{"formula": "Li3LaBi2", "sg": "P-3m1, no. 164", "experiment": "volume = 24.06 Å³/atom (200 K, diffraction)", "xc": "PBEsol", "V/N [Å^3/atom]": 23.8}
{"formula": "CuPt", "sg": "P4/mmm", "xc": "SCAN", "V/N [Å^3/atom]": 13.2}
{"formula": "sodium selenide", "sg": "I4/mmm, no. 139", "experiment": "Na2Se (Fm-3m): volume = 26.31 Å³/atom (diffraction)", "xc": "LDA", "V/N [Å^3/atom]": 24.6}
{"formula": "HfTiN2", "sg": "P4/mmm", "xc": "PET-OMat-S (machine-learned potential)", "V/N [Å^3/atom]": 10.8}
{"formula": "Ti2Ni2PtSi", "sg": "P2_1/m, no. 11", "xc": "PET-OMat-S (machine-learned potential)", "V/N [Å^3/atom]": 14.0}
{"formula": "LiBiI4", "sg": "Imma", "xc": "SevenNet-0 (machine-learned potential)", "V/N [Å^3/atom]": 41.5}
{"formula": "In2GaAlSb4", "sg": "P1, no. 1", "xc": "PBEsol", "V/N [Å^3/atom]": 31.8}
{"formula": "Sn3ZnO4", "sg": "Pmm2, no. 25", "xc": "PBE+D3(BJ)", "V/N [Å^3/atom]": 17.4}
{"formula": "alpha-cristobalite silicon dioxide", "experiment": "volume = 14.27 Å³/atom (296 K, diffraction)", "xc": "MACE-MPA-0 (machine-learned potential)", "V/N [Å^3/atom]": 15.5}
{"formula": "antimonselite (antimony(III) selenide)", "experiment": "volume = 27.09 Å³/atom (diffraction)", "xc": "LDA", "V/N [Å^3/atom]": 26.1}
{"formula": "Al3GaN4", "sg": "Cm", "xc": "r2SCAN", "V/N [Å^3/atom]": 10.6}
{"formula": "ordered CdTe0.5Se0.5", "sg": "P-4m2, no. 115", "xc": "LDA", "V/N [Å^3/atom]": 30.2}